Calculated properties

Mo3Pb (Pm-3n, no. 223), fixed Mo3Sn cell
functional: HSE06 hybrid DFT
density of states within about 0.2 eV of the Fermi level: 0.519 states/eV per atom

BaAg2SiSe3S (Cm, no. 8)
functional: GGA-PBEsol
volume: 24.5 Å³ per atom

TaMo6 (R-3m, no. 166), -2% equibiaxial strain in (0001)
functional: EAM (force field)
remark: without LO-TO splitting
highest zone-center phonon frequency: 259 cm⁻¹

Sc5AlN6 (Cmmm, no. 65)
functional: r2SCAN+D3(BJ)-ATM
mean electron effective mass: 0.26 electron masses

Li4CaP2 (R-3m, no. 166)
functional: GGA-PBEsol
remark: without LO-TO splitting
highest zone-center phonon frequency: 482 cm⁻¹

BaPtAu4 (Cmmm, no. 65), at 1 GPa
functional: SevenNet-0 (machine-learned potential)
remark: without LO-TO splitting
highest zone-center phonon frequency: 140 cm⁻¹

Ca2MgH6 (P-3m1)
functional: DFT-LDA
hole mass (harmonic mean over directions): 0.354 m_e

PtAgCu (I4mm, no. 107)
functional: r2SCAN meta-GGA
remark: doubtful
mean Fermi velocity: 8.779 10⁵ m/s

ScSb3S6 (R-3, no. 148)
functional: SOGGA
hole mass (harmonic mean over directions): 0.658 m_e

SrPdSn3 (I4mm)
functional: r2SCAN meta-GGA
resistivity at 300 K: 24.2 μΩ cm

BaNb2F6 (P-31m)
functional: optPBE-vdW
volume: 15.5 Å³ per atom

HfTi2Zn3 (P-3m1)
functional: r2SCAN meta-GGA
formation energy: -0.22 eV per atom

NbVMo2Se8 (Pmm2, no. 25)
functional: GGA-PBEsol
net magnetic moment: 0.00 μB per atom

B4PAsSb2 (R3m, no. 160), uniaxial strain ε = -1% along [11-20]
functional: r2SCAN meta-GGA
volume: 15.2 Å³ per atom

cubic ZnS
functional: AFQMC
bulk modulus: 84 GPa
expt.: bulk modulus = 77.6 GPa (zincblende)

Na2PtSe2 (Cmc21), +2.4% uniaxial strain along [010]
functional: DFT-LDA
volume: 21.4 Å³ per atom

MoPt5 (Cmmm, no. 65)
functional: EAM (force field)
shear modulus (Hill average): 51.72 GPa
Young's modulus (Hill average): 145.0 GPa
Poisson's ratio (Hill average): 0.402
longitudinal speed of sound in a polycrystal: 4.021 km/s
transverse speed of sound in a polycrystal: 1.629 km/s
elastic Debye temperature: 221.6 K

CsTlO2 (R-3m, no. 166)
functional: GGA-PBEsol
theoretical smallest direct gap: 1.271 eV

TlSbF6 (R-3m)
functional: DD-RSH-CAM
theoretical band gap: 7.91 eV

CsCdBiCl6 (P312, no. 149)
functional: AM05
remark: doubtful: it includes the strain energy of another functional's geometry
formation energy: -1.26 eV per atom

AlSb (F-43m), +2% uniaxial strain along [110], other dimensions held
functional: PBEsol+D3(BJ)
remark: without LO-TO splitting
highest zone-center phonon frequency: 324 cm⁻¹
expt.: unstrained AlSb (F-43m): highest zone-centre phonon = 319 cm⁻¹ (infrared reststrahlen reflectivity)

Li2MgZnAs2 (P-4m2)
functional: r2SCAN meta-GGA
remark: doubtful
mean electron effective mass: 0.18 electron masses

Ta4N3 (I4/mmm, no. 139), uniaxial strain ε = +1.6% along [001]
functional: HSE06 hybrid DFT
volume: 11.8 Å³ per atom

SnSiO4 (Cmmm, no. 65), -1.5% equibiaxial strain in (001)
functional: rigid-ion Morse (force field)
energy relative to the unstrained cell: 7.152 meV/atom
mean in-plane stress, positive in tension: -7.705 GPa

InSbSe4 (C2/m, no. 12)
functional: GGA-PBEsol
formation energy: -0.24 eV per atom

La3Sn2Ga (P-3m1, no. 164)
functional: r2SCAN meta-GGA
volume: 30.1 Å³ per atom

Ga5AlSb4As2 (P3m1, no. 156)
functional: HSE12+SOC
density of states within about 0.4 eV of the Fermi level: 0.019 states/eV per atom

NbCo2Zn (Fm-3m, no. 225), -1.2% equibiaxial strain in (001)
functional: GGA-PBEsol
theoretical band gap: 0.00 eV

MnAl (P4/mmm)
functional: BEEF-vdW
density of states within about 0.2 eV of the Fermi level: 0.993 states/eV per atom
mean Fermi velocity: 2.601 10⁵ m/s
spin polarisation near the Fermi level: -76.08 %
largest spin moment on one atom: 1.913 μB
expt.: MnAl (τ, P4/mmm): ordered moment = 1.94 μB (for Mn)

ZrTeS4 (C2/m, no. 12)
functional: GLLB-SC
remark: doubtful
mean electron effective mass: 0.31 electron masses

La6P2Se3S (C2, no. 5)
functional: r2SCAN meta-GGA
density of states within about 0.4 eV of the Fermi level: 0.461 states/eV per atom

VPd2 (Immm, no. 71)
functional: GGA-PBEsol
lowest optical phonon at the zone centre (negative if imaginary): 141.1 cm⁻¹
electron-phonon coupling constant λ: 0.373
electrons' mean free path at 300 K: 6.409 nm